DFT results

Crystal; Symmetry; System; Theory; Result; lab value
W2BeB; Amm2; -; r2SCAN; calculated VBM–CBM gap 0.00 eV; -
Li2ZnGe3; P3m1; -; r²SCAN, for the best-conducting or the mean polarisation; energy of the lowest-lying plasmon mode for the most conducting or the mean polarization 15.25 eV; -
LaAcO2Te; Cmcm; temperature: 300; PET-MAD, anharmonic (SCPH), static frequency at 300 K, on a structure that the potential relaxed and DFT didn't; static SCPH frequency of the lowest zone-center optical mode at 300 K using an MLIP 74 1/cm; -
Rh4SnB2; I4/mcm; -; r2SCAN; mean atomic volume 13.8 Å^3/atom; -
Na7SbS6; R3; gap: HSE06, wavelength: 480, thickness: 500; r²SCAN with independent particles and HSE06's gap, at long wavelengths; "zero-frequency IPA refractive index n(0) 1.95; IPA birefringence Δn(0) in the static limit 0.016"; -
MgNi6ZnN2; Fm-3m; -; PBEsol; bulk resistivity at room temperature 81.0 μΩ cm; -
La2PdPtP2; P-6m2; -; r2SCAN; "density ρ 8.38 g cm⁻³; energy relative to competing phases 2 meV atom⁻¹; cohesive energy 5.56 eV per atom; DOS at EF 0.24 per eV per atom"; -
rock-salt ZrN; Fm-3m; -; linear response in r²SCAN; e-ph coupling parameter λ from the r²SCAN meta-GGA 0.84; electron–phonon coupling constant 0.6266 (by McMillan's formula)
KNaPdTe2; Cmc21; -; r²SCAN, of the electrons alone; "optical refractive index 2.763; birefringence 1.236"; -
zinc selenocyanate; P212121; -; r2SCAN; "density ρ 2.84 g cm⁻³; cohesive energy 4.34 eV per atom"; -
BaRh2P2; I4/mmm; -; r2SCAN; mean atomic volume 19.8 Å^3/atom; -
CsI2O5F; Cm; -; r²SCAN+rVV10; total magnetic moment per atom 0.00 μB per atom; -
In2Pb; P6/mmm; -; r2SCAN; mean atomic volume 28.2 Å^3/atom; -
Ni3FeO4; Fmmm; -; r²SCAN+U; formation enthalpy -1.27 eV per atom; -
Be(CN)2; P-43m; -; r2SCAN; calculated VBM–CBM gap 6.68 eV; -
KMgAlF6; Imma; -; r2SCAN; formation enthalpy -3.71 eV per atom; -
YRuPO; P4/nmm; -; r2SCAN; formation enthalpy -2.24 eV per atom; -
Zn4Sb2S7; Cm; -; HSE06; calculated VBM–CBM gap 2.25 eV; -
Li2NiMnO4; C2/m; -; r²SCAN+U; "density ρ 4.62 g cm⁻³; energy relative to competing phases 25 meV atom⁻¹"; -
MgIr3B; Pm-3m; -; r2SCAN; "absorption length at 30.4 nm (TDDFT) 14.8 nm; absorption length at 58.4 nm (TDDFT) 6.4 nm; reflectance at a wavelength of 30.4 nm from time-dependent density functional theory 1.47 %; reflectance at a wavelength of 58.4 nm from time-dependent density functional theory 19.7 %"; -
Tl4(BO3)Cl; Amm2; -; r2SCAN; formation enthalpy -1.32 eV per atom; -
Na3TaTe4; I-43m; -; r2SCAN; optical permittivity ε_opt 7.18; -
NaCl-type zirconium monohydride; -; -; r2SCAN; formation enthalpy -0.36 eV per atom; -
Bi2BrCl; Cm; -; optB86b-vdW; mean atomic volume 33.3 Å^3/atom; -